Calculated properties

| compound | space group | method | remark | average volume per atom [A^3/atom] | experimental value |
|---|---|---|---|---|---|
| MnP-type palladium monogermanide | #62 | DFT (PBEsol) | - | 15.8 | volume 15.75 Å³/atom (diffraction) |
| As1 I6 Sb1 | #146 | MACE-MPA-0+D3(BJ) (machine-learned potential) | - | 37.6 | - |
| ordered Cd0.2Mg0.8Te | #8 | SevenNet-l3i5 (machine-learned potential) | - | 35.0 | - |
| Cu3 Ni2 | #71 | EAM (force field) | - | 11.6 | - |
| Mg2 O3 Zn1 | #164 | DFT (PBEsol) | - | 9.5 | - |
| Ge1 Se6 Sn2 | #162 | rev-vdW-DF2 | - | 25.3 | - |
| Br1 Cs4 N1 | #215 | DFT (r2SCAN) | - | 69.2 | - |
| Ag2PbHfSe4 | C2 | DFT (PBE) | - | 30.8 | - |
| ilmenite NiTiO3 | R-3 | rigid-ion Morse (force field) | not the ground state | 10.4 | volume 10.11 Å³/atom (diffraction) |
| ordered Sc0.6Al0.2Ga0.2N | #63 | DFT (r2SCAN) | - | 10.5 | - |
| NaLi3Ta4O12 | R32 | DFT (PBEsol) | - | 10.9 | - |
| vaesite (nickel disulfide) | - | PET-OMat-S (machine-learned potential) | - | 14.8 | volume 15.32 Å³/atom (295 K, diffraction) |